DFT results

Task: estimate the DFT (PBEsol) result for Zr₃Ti₃GaBi₂ (P6̄2m, hexagonal).
Answer: V/N 20.2 A^3/atom

Task: estimate the DFT (PBEsol) result for IrCo₄Ag₃ (P3m1, trigonal).
Answer: V/N 13.3 A^3/atom

Task: estimate the Hartree-Fock+SOC result for ordered ZnSn₀.₅Si₀.₅P₂ (I4̄, tetragonal).
Answer: V/N 22.3 A^3/atom

Q: What does MS0 give for ordered Y₂AuIn₀.₅Ga₀.₅ (R3̄m, rhombohedral)?
A: The V/N is 23.9 A^3/atom.

Q: What does DFT (PBEsol) give for CuCN₂ (R3̄m, rhombohedral) (-1.5% uniaxial strain along [0001])?
A: The V/N is 9.8 A^3/atom.
As measured, unstrained CuCN2 (Cmcm) has a volume of 10.86 Å³/atom (diffraction).

Q: What does GFN1-xTB (tight binding) give for ordered In₀.₈Al₀.₂P₀.₈Sb₀.₂ (Imm2, orthorhombic) (-1.5% biaxial strain in the (001) plane)?
A: The V/N is 26.2 A^3/atom.

Task: estimate the DFT (PBEsol) result for LiHg₂AlSe₄ (I4̄, tetragonal).
Answer: V/N 25.7 A^3/atom

Task: estimate the DFT (PBEsol) result for W5Si3 (I4/mcm) (+0.8% biaxial strain in the (110) plane).
Answer: V/N 14.3 A^3/atom

Task: estimate the MACE-MPA-0 (machine-learned potential) result for CaNiCl₄ (I4/mcm, tetragonal).
Answer: V/N 23.4 A^3/atom

Q: What does HSE06+D3 give for C₂HCl₅ (Pnma, orthorhombic) (at 0.5 GPa)?
A: The V/N is 21.3 A^3/atom.

Q: What does r2SCAN meta-GGA give for Co₂NiAl₅ (I4mm, tetragonal) (-1.2% uniaxial strain along [100])?
A: The V/N is 12.3 A^3/atom.

Q: What does PBEsol+D3 give for γ-Ge₃N₄?
A: The V/N is 9.9 A^3/atom.

Q: What does PET-MAD-S 1.6 (machine-learned potential) give for Zr8W (I4/mmm) (+0.5% biaxial strain in the (001) plane)?
A: The V/N is 22.4 A^3/atom.

Task: estimate the PET-OMat-S (machine-learned potential) result for Lu2NBi (P4/nmm) (at 4 GPa).
Answer: V/N 21.1 A^3/atom

Q: What does DFT (PBEsol) give for Nb₄Al₃ (I4/mmm, tetragonal) (-3% biaxial strain in the (001) plane)?
A: The V/N is 16.5 A^3/atom.

Q: What does PET-OMat-S (machine-learned potential) give for PtCuF₄ (Immm, orthorhombic) (-1.5% uniaxial strain along [100])?
A: The V/N is 13.6 A^3/atom.